| Crystal | Space group | System | Functional | Volume [Å³/atom] | expt. |
|---|---|---|---|---|---|
| Cs$_{2}$KRhC$_{6}$N$_{6}$ | P2$_{1}$/c | - | DFT (r2SCAN) | 22.4 | - |
| rock-salt europium monosulfide | Fm-3m | - | r²SCAN+rVV10 | 24.8 | volume 26.58 Å³/atom (diffraction) |
| LaAs$_{0.5}$V$_{0.5}$O$_{4}$ | P2$_{1}$/c | chemically disordered alloy | DFT (r2SCAN) | 13.9 | - |
| RuSrO$_{4}$ | I4$_{1}$/a | - | DFT (r2SCAN) | 14.6 | - |
| Ag2CuPS4 | I-4 | - | DFT (r2SCAN) | 19.9 | - |
| Cu$_{3}$V$_{0.5}$As$_{1.5}$O$_{8}$ | P-1 | chemically disordered alloy | DFT (r2SCAN) | 11.9 | - |
| Ni$_{2}$TbB$_{2}$C | I4/mmm | - | DFT (r2SCAN) | 10.8 | volume 10.96 Å³/atom (diffraction) |
| CaAlSiO4F | C2/c | - | DFT (r2SCAN) | 10.8 | volume 10.75 Å³/atom (diffraction) |
| GaAu$_{3}$Ca | Pa-3 | - | DFT (r2SCAN) | 19.4 | volume 18.77 Å³/atom (273 K, diffraction) |
| W$_{0.048}$Sn$_{0.952}$S$_{2}$ | P-3m1 | chemically disordered alloy | r²SCAN+rVV10 | 23.0 | - |
| AuAlGa | Fm-3m | chemically disordered alloy | DFT (r2SCAN) | 18.3 | - |
| HfO$_{0.744}$S$_{1.256}$ | P-3m1 | chemically disordered alloy | r²SCAN+rVV10 | 20.6 | - |